Simulation summary

compound & symmetry & system & method & remark & result & experiment \\
\hline
KF (potassium fluoride) & Fm-3m & - & GW (G0W0@PBE) & - & calculated min. direct gap 9.816 eV & band gap = 10.8 eV \\
SnSi$_{2}$O$_{6}$ & C2/c & - & GGA-PBE & doubtful & directional harmonic mean hole mass ⟨1/m$_{h}$*⟩⁻¹ 3.533 m_e & - \\
Hg$_{3}$Zn$_{2}$Se$_{2}$Te$_{3}$ & R3m & under uniaxial strain of +2.4% in the [11-20] direction, other dimensions fixed & GGA-PBE & - & E$_{strain}$ 3.220 meV per atom; uniaxial normal stress (compression negative) 1.366 GPa & - \\
MgAuGa & P-62m & +2% biaxial strain in the (11-20) plane, other dimensions held & MS2 & - & near-Fermi-level density of states (DOS, window half-width ≈ 0.2 eV) 0.309 states/eV per atom & - \\
ZrWN$_{2}$ & P-3m1 & - & GGA-PBE & - & near-Fermi-level density of states (DOS, window half-width ≈ 0.2 eV) 0.283 states/eV per atom; avg. Fermi velocity v$_{F}$ 3.952 10⁵ m/s & - \\
NiO (nickelous oxide) & - & ultrathin sheet & DFT-LDA & - & magnetization M 0.25 μ_B/atom & - \\
2H-WS2 & P63/mmc & -1.5% biaxial strain in the (0001) plane & rVV10 & - & electron effective mass 0.51 m_e & - \\
Ca$_{2}$Y$_{2}$CAs$_{2}$ & P-6m2 & - & GGA-PBEsol & - & atomic volume 25.1 Å³/atom & - \\
ZnSnPSb & I212121 & - & GGA-PBEsol & - & ΔE$_{f}$ -0.05 eV atom⁻¹ & - \\
LiTaO$_{3}$ (lithium metatantalate) & P4/mbm & - & GGA-PBE & - & largest normal-mode wavenumber at the simulation cell's Brillouin-zone center 875.9 cm-1 & - \\
SnGeSb$_{4}$Te$_{8}$ & - & ultrathin sheet & r²SCAN & - & electron affinity 4.20 eV & - \\
NbW$_{3}$O$_{8}$ & Cmmm & - & vdW-DF-cx & - & near-Fermi-level density of states (DOS, window half-width ≈ 0.4 eV) 0.323 states/eV per atom & - \\
TiSiO$_{4}$ (titanium orthosilicate) & Cmmm & -2.25% uniaxial strain parallel to [100] & GW (G0W0@PBE) & - & calculated min. direct gap 2.738 eV & - \\
In$_{3}$GaAlP$_{5}$ & Cm & - & SevenNet-l3i5 (machine-learned potential) & - & atomic volume 24.1 Å³/atom & - \\
Zn$_{3}$CdBr$_{8}$ & - & ultrathin sheet & HSE & - & electron affinity 3.15 eV & - \\
MnCoNi$_{2}$ & Pmmm & (001)-plane biaxial strain: -1.6% & MEAM (force field) & not the ground state & atomic volume 11.1 Å³/atom & - \\
PbCd$_{3}$Se$_{4}$ & R3m & - & DFT-LDA & - & ΔE$_{f}$ -0.43 eV atom⁻¹ & - \\
Hf$_{2}$Zr$_{2}$CN$_{3}$ & Imm2 & (010)-plane biaxial strain: +2% & PET-OMAD-S (machine-learned potential) & - & atomic volume 12.2 Å³/atom & - \\
MgZnIn$_{4}$O$_{8}$ & F-43m & - & PET-OMat-S+D3(BJ) (machine-learned potential) & - & atomic volume 13.0 Å³/atom & - \\
WMoS$_{2}$Se$_{2}$ & P3m1 & (0001)-plane biaxial strain: -1.5% & PBE+D3(BJ) & - & E$_{strain}$ 6.933 meV per atom; mean in-plane normal stress in the tension-positive convention -4.109 GPa & - \\
InBi (indium monobismuthide) & F-43m & - & GGA-PBE & doubtful & near-Fermi-level density of states (DOS, window half-width ≈ 0.2 eV) 0.078 states/eV per atom & - \\
α-disodium molybdate & - & +2% (001) biaxial strain, out-of-plane dimension fixed & GGA-PBEsol & - & E$_{strain}$ 4.033 meV per atom; mean in-plane normal stress in the tension-positive convention 2.287 GPa & - \\
FeCoNi & Imm2 & - & DFT-LDA & - & avg. Fermi velocity v$_{F}$ 2.059 10⁵ m/s; maximum atom-resolved spin moment 2.069 Bohr magnetons & - \\
HfSe$_{2}$ (hafnium(IV) selenide) & - & ultrathin sheet & r²SCAN & - & directional harmonic mean hole mass ⟨1/m$_{h}$*⟩⁻¹ 0.199 m_e & - \\
SnWO$_{5}$ & Pm & (001)-plane biaxial strain: +1% & PET-OMat-S (machine-learned potential) & - & atomic volume 14.5 Å³/atom & - \\
WTi2VO8 & Pmmm & -0.5% uniaxial strain along [100] & SevenNet-0 (machine-learned potential) & doubtful: it relaxed to a cell whose proportions differ from the given one's by over 8% & atomic volume 11.1 Å³/atom & - \\
Zn$_{2}$MgBr$_{6}$ & P-3m1 & - & GGA-PBE & - & atomic volume 32.5 Å³/atom & - \\
Al$_{4}$AsP$_{3}$ & P-43m & - & GGA-PBEsol & without LO-TO splitting & highest Γ-point phonon frequency 424 cm-1 & - \\
MnRuCo$_{2}$Pt$_{2}$Ni$_{2}$ & P4/mmm & (001)-plane biaxial strain: -3.6% & r²SCAN & - & atomic volume 12.4 Å³/atom & - \\
GaAlAs$_{2}$ & P3m1 & - & MACE-MPA-0 (machine-learned potential) & - & atomic volume 23.6 Å³/atom & - \\
NaLiS$_{2}$ & P6$_{3}$/mmc & - & DFT-LDA & without LO-TO splitting & highest Γ-point phonon frequency 399 cm-1 & - \\
Ti$_{4}$GaAl$_{3}$ & Pmmm & - & GGA-PBE & - & atomic volume 16.1 Å³/atom & - \\